Compound & Space group & Theory & Average volume per atom [Å^3/atom] & experiment \\
\hline
tetragonal Ag1 Bi2 & I4/mcm, no. 140 & DFT (r2SCAN) & 26.6 & - \\
cubic Cl1 Ga1 & Fm$\bar{3}$m, no. 225 & r2SCAN+U+rVV10 & 26.7 & - \\
orthorhombic Pd1 Sc1 & Pnma, no. 62 & DFT (r2SCAN) & 18.5 & Pd1 Sc1 (Pm-3m): volume = 17.69 Å³/atom (diffraction) \\
W & - & DFT-PBE & 16.1 & volume = 15.85 Å³/atom (298 K, diffraction) \\
monoclinic Cs1 Hf1 Na1 Te3 & C2/c, no. 15 & r2SCAN+rVV10 & 38.2 & - \\
orthorhombic Cl2 F5 In1 Sc2 & Amm2, no. 38 & r2SCAN+rVV10 & 20.6 & - \\
CsCo2Se2 & I4/mmm & DFT (r2SCAN) & 23.4 & - \\
AgBiO2 & P21/m & hybrid DFT (HSE06) & 18.5 & - \\